compound, space group, case, functional, theoretical VBM–CBM gap [eV], lab value
CdCu2, I4/mmm, -, PBEsol, 0.00, -
BN, P-6m2, -, GW (G₀W₀@PBE), 5.97, optical gap 6.04 eV (deep-UV cryogenic micro-photoluminescence of the exciton)
α-LiAlO2, R-3m, "+1% biaxial strain in the (11-20) plane, other dimensions held", HSE06@PBE, 8.48, -
MgZn5O6, P3m1, +1% uniaxial strain along [1-100], HSE06@PBE, 2.79, -
ordered Ba0.5Sr0.5FCl, Imma, "+1% uniaxial strain along [010], other dimensions held", PBE, 5.70, -
Ti3SiO8, C2/m, +1% biaxial strain in the (001) plane, PBEsol, 1.38, -
alpha-quartz GeO2, P3_121, "+1.5% uniaxial strain along [11-20], other dimensions held", HSE06, 5.04, "unstrained GeO2 (hexagonal, quartz type, P3121): band gap 6.6 eV"
MoCr2Si6, C222, -, HSE03, 0.94, -
ordered MoSe1.5Te0.5, P3m1, +1.6% biaxial strain in the (0001) plane, GW (G₀W₀@PBEsol), 0.88, "MoSe1.5Te0.5 (alloy, P63/mmc): optical gap 1.42 eV (1 layer, photoluminescence peak)"
ordered YIn0.5Al0.5N2, P3m1, -, PW91, 1.11, -
anatase-type SnO2, -, -, PBE, 1.59, SnO2 (P42/mnm): band gap 3.6 eV (n-type)
Hf2CdP2, P4mm, at 10 GPa, PBE, 0.00, -
PbSrHfSnO6, Pmmm, -, vdW-DF-cx, 3.07, -
Li4Au2SnPb, R3m, on the lattice of Li4Au2GaPb, PBEsol+D3(BJ), 0.00, -
Re2Pt2SnSb, R3m, -, PBEsol, 0.00, -
GeHfO3, Pm-3m, on the lattice of GeTiO3, PBE, 1.87, -
Sr2Pd2In, C2/c, +1.6% uniaxial strain along [001], r2SCAN+rVV10, 0.00, -
Hf4Co7Ge6, Im-3m, -1.2% biaxial strain in the (110) plane, PBE, 0.00, -
CaF2, Fm-3m, "+1% uniaxial strain along [001], other dimensions held", PBE0@PBE, 9.92, unstrained CaF2 (Fm-3m): band gap 12.0 eV (approximate value)
Mo3ReS5Se3, Pm, +0.75% biaxial strain in the (001) plane, r2SCAN+rVV10, 0.00, -
Y2SrTiO6, R32, -, PBEsol+U, 2.30, -
HfSnS4, P3m1, +2.25% shear strain between [1-100] and [11-20], HSE06@PBE, 1.89, -
WMo2VTeO7, Cm, -, LDA, 0.00, -
K3Cl2I, P-6m2, at 2 GPa, HSEsol, 4.51, -
cubic diamond (C), -, -1% biaxial strain in the (001) plane, HSE06+D4, 5.15, "unstrained C (diamond, Fd-3m): band gap 5.5 eV (298 K)"
Ta3Si3C5, Cm, +3% biaxial strain in the (001) plane, PBEsol, 0.00, -
Ba2TiPbO6, Fm-3m, -3.6% biaxial strain in the (001) plane, PBEsol, 1.88, -
La2RuTiO6, Fm-3m, at 10 GPa, PBE0, 1.71, -
baddeleyite-type NbNO, -, -, vdW-DF-cx, 1.62, NbNO (P21/c): band gap 2.1 eV (film)
ordered Hf0.25Zr0.75S2, P-4m2, at 6 GPa, HSE06@PBE, 1.55, -
GaSc2B3Sb6, P3m1, on the lattice of GaAl2B3Sb6, PBEsol, 0.00, -
PbSi4C5, I-4, -, PBE, 1.94, -